[DFT-HSE06] CaIn2Sn2 (Cmcm): calculated band gap = 0.00 eV
[DFT-r2SCAN] BaPd2AsP (I4/mmm): real part of the relative permittivity at 633 nm = 0.94, imaginary permittivity ε″ at 633 nm = 9.8
[r²SCAN+rVV10] CsRbGeOS2 (C2/m): energy above the convex hull = 13 meV per atom, atomization energy per atom = 3.87 eV atom⁻¹, D_calc = 3.51 g cm⁻³
[DFT-r2SCAN] AgZn3 (Cmcm): reflectance at 450 nm = 76 %, reflectance at 550 nm = 69 %, reflectance at 633 nm = 62 %, reflectance at 650 nm = 60 %
[DFT-r2SCAN] calcium tin oxide (P2_1/c): cell volume per atom = 12.9 Å³ per atom; vs expt.: CaSnO3 (Pm-3m): volume 10.97 Å³/atom (diffraction)
[DFT-r2SCAN] Sr2Au3Al4Sn (P-4m2): L* = 79, CIELAB a* = 3, CIELAB b* (+ yellow, − blue) = 4, colour coordinate C* (CIELAB) = 5
[DFT-HSE06] SrNi3Ti4O12 (Im-3): maximum absolute local magnetic moment on Ni (atomic-sphere integration) = 1.69 μB
[r²SCAN+SOC] RbZn2(SeO3)2(OH) (P-1): magnitude of the valence-band spin splitting = 0.00 meV, valence-band spin-splitting coefficient α = 0.00 eV Å, conduction band spin-splitting energy = 0.00 meV, spin-splitting parameter α of the conduction band = 0.00 eV Å
[DFT-r2SCAN] HfIr6Zn5 (Cmmm): real part of the relative permittivity at 633 nm = 2.4, imaginary permittivity ε″ at 633 nm = 15
[DFT-r2SCAN] La2Cu2Ag (Cmmm): per-atom electron population of the occupied Ag(4d) states = 9.8, occupied Ag 4d band centre relative to EF = -5.02 eV
[DFT-r2SCAN] PdAuZnAl (P4mm): imaginary part of the interband dielectric function at 3 eV = 10, imaginary part of the interband dielectric function at 5 eV = 4.9
[DFT-r2SCAN] La2O(CN2)2 (C2/c): nearest-neighbour bond length d(C–N) = 1.23 Å, nearest-neighbour bond length d(La–O) = 2.41 Å
[DFT-r2SCAN] TiNbB4 (I-4m2): K0 = 285 GPa
[DFT-r2SCAN] Sr2Pt4Si3Sb (P-4m2): real part of the relative permittivity at 633 nm = -8.8, imaginary permittivity ε″ at 633 nm = 15
[r²SCAN+U] RbTl2UI6 (R3): U-site μ_spin magnitude (incl. SOC) = 2.76 μB, total ms (with SOC) = 2.90 μB per formula unit
[DFT-r2SCAN] ScAu2Si (Cmcm): absorptive part ε2 of the interband dielectric function averaged from 800 to 2500 nm = 18